Calculated properties

NbReS4 [P-1] | HSEsol (remark: doubtful) | calculated direct gap E_g,dir: 0.350 eV [measured: NbReS4 (alloy, P-6m2): optical gap 1.03 eV (1 layer, FTIR absorption onset)]
Sr2Zn3O5 [Immm], (010) facet, 8.4 Å thick film | r2SCAN meta-GGA | calculated direct gap E_g,dir: 2.137 eV
Pb7Se6Te [C2/m], (001) facet, 9.6 Å thick film | r2SCAN meta-GGA | calculated direct gap E_g,dir: 1.232 eV
Cs2LiSb [Cmcm], (010) facet, 8.7 Å thick film | HISS | calculated direct gap E_g,dir: 0.735 eV